- SnNbS₂ [P6̄m2]: DFT-r2SCAN net magnetization 0.00 μB per atom
- NaScTe2 [R-3m]: DFT-HSE06 calculated energy gap 1.42 eV; vs experiment: band gap = 1.2 eV (powder, optical absorption)
- Rh(100) surface at 630 K under an incident Rh flux of 0.5 ML/s: PBE barriers and bonds in kinetic Monte Carlo log10(island count per cm2) 12.52, share of the seed surface remaining bare after 1 ML of growth 8.83 %
- MgIn₂O₂Cl₄ [C2/m]: r2SCAN, averaged at 300 K avg. m_h* 4.40 mₑ
- Pr₄O₄Se₃ [Amm2], (100) facet: the study of adsorption in HSE06 (starting from r2SCAN's structures) HSE06 adsorption energy of H 0.01 eV
- K₃Cu₃As₂ [R3̄m]: r2SCAN+rVV10 D_calc 3.99 g/cm3, decomposition energy ΔE_d (compound minus competing phases) -6 meV per atom, atomisation energy per atom 3.04 eV/atom
- TiNb4Sb4 [I4/m]: DFT (LDA) net magnetization 0.00 μB per atom
- LiDySe2 [R-3m], (10-14) surface: DFT-r2SCAN E_surf 0.46 J/m^2
- La₄In₃Te [Pm3̄m]: DFT-r2SCAN ΔE_f -0.72 eV/atom
- ThSiO4 [I41/amd]: DFT-HSE06 calculated minimum direct band gap 7.03 eV
- BaSc₄Au₃In [P4/nmm]: DFT-r2SCAN ΔE_f -0.70 eV/atom
- HfBe2 [P6/mmm], (10-12) surface: DFT-r2SCAN E_surf 2.51 J/m^2
- PtPb₂ [Fm3̄m]: DFT-r2SCAN average volume per atom 25.7 Å^3/atom
- ZrO2: monoclinic ZrO2 with 2 C and 1 Y added, and 1 Zr removed, in charge state −1, structure 134a9f: DFT-r2SCAN energy relative to the starting structure -0.56 eV
- TaW [P4/nmm], (110) facet: DFT-PBE WF 4.69 eV
- Pb₃TiO₆ [R3]: r2SCAN+rVV10 D_calc 9.34 g/cm3, decomposition energy ΔE_d (compound minus competing phases) 47 meV per atom, atomisation energy per atom 4.93 eV/atom